Calculated properties

ScRbSSe [R3m], lattice fixed to that of KScSSe | PBEsol | calculated E_g: 1.31 eV
BiScBa₂O₂Te₃ [Cm] | HSE06 | calculated E_g: 2.54 eV
CuAg₄Cl₅ [R3m], +0.8% isotropic strain within the (0001) plane | GFN1-xTB (tight binding) | calculated E_g: 1.90 eV
Al₈Y₃Ca [R3m] | HSE06 | calculated E_g: 0.00 eV
Hf₅Te₄ [I4/m], -0.5% isotropic strain within the (001) plane | r2SCAN | calculated E_g: 0.00 eV
Ir₅Cr [Cmmm], ++− spin pattern | r2SCAN | calculated E_g: 0.00 eV
Cu₂Te₂Se [C2/m] | HSE06 | calculated E_g: 0.00 eV
Hg₂CdMg₂Te₅ [C222₁] | CAM-B3LYP | calculated E_g: 3.93 eV
Ga5As2Sb3 [I-4m2] | r2SCANh | calculated E_g: 0.80 eV
BC8 silicon, +3% [110] uniaxial strain, lateral dimensions fixed | r2SCAN | calculated E_g: 0.00 eV; vs lab value: unstrained Si (Ia-3): band gap = 0.03 eV (far-infrared transmission)
TaTiLuO₆ [P3̄1c], lattice fixed to that of LaTiTaO₆ | r2SCAN | calculated E_g: 3.56 eV
YBiO2Se [Cmcm], +2.4% biaxial strain in the (100) plane, other dimensions held | HSE06 | calculated E_g: 2.08 eV
InPd₂Sr [Pmma], -2% isotropic strain within the (001) plane | rMS-RPBEl | calculated E_g: 0.00 eV
In₂CuAgS₄ [I4̄2m], shear strain of +1.12% between the [001] and [110] directions | PBEsol+D3(BJ) (remark: doubtful: the gap is so narrow that the bands may be crossed or inverted) | calculated E_g: 0.13 eV
Cu₂SiSe₂Te [Imm2] | r2SCAN | calculated E_g: 0.34 eV
C12H14MnN4O14 [P-1], at 1.5 GPa | PBE0-1/3 | calculated E_g: 1.92 eV
Ge₇Si₆C₃ [R3m], at 12 GPa | PBEsol | calculated E_g: 0.00 eV
Pd6MnNiS8 [P2/m], +1% uniaxial strain along [100] | HSE06 | calculated E_g: 0.00 eV
α′-FeCo, +1.5% isotropic strain within the (110) plane | HSE06 | calculated E_g: 0.00 eV; vs lab value: unstrained FeCo (phase not stated): band gap = 0 eV (metallic, no gap)
VNbY₂O₈ [I4̄m2], +1% isotropic strain within the (110) plane | HSE06 | calculated E_g: 5.00 eV
LiVRhTl [F-43m], on the lattice of LiTaRhTl | EV93 | calculated E_g: 0.44 eV
hcp iron, shear strain of +3.6% between the [112̄0] and [11̄00] directions | AM05 | calculated E_g: 0.00 eV; vs lab value: unstrained Fe (Im-3m): band gap = 0 eV (a metal, no gap)
Y₂SbO₂ [I4/mmm] | PBEsol | calculated E_g: 0.00 eV
Al₂HgPo₄ [I4̄], biaxially strained by +3% in the (001) plane, cell otherwise fixed | HSE12s | calculated E_g: 0.80 eV